Computed values

- CuCs2P in No. 63: HSE calculated min. direct gap 1.84 eV
- NaAs2F7 in No. 44: HSE calculated min. direct gap 6.84 eV
- moganite (silicon(IV) oxide): r²SCAN calculated min. direct gap 6.77 eV; vs experimental value: SiO2 (P42/mnm): optical gap 8.75 eV (single crystal, 290 K, optical absorption threshold)
- Mg7Y2S10 in No. 2: HSE calculated min. direct gap 3.86 eV, mass density 2.98 g/cc, decomposition energy (negative if stable) 27 meV/atom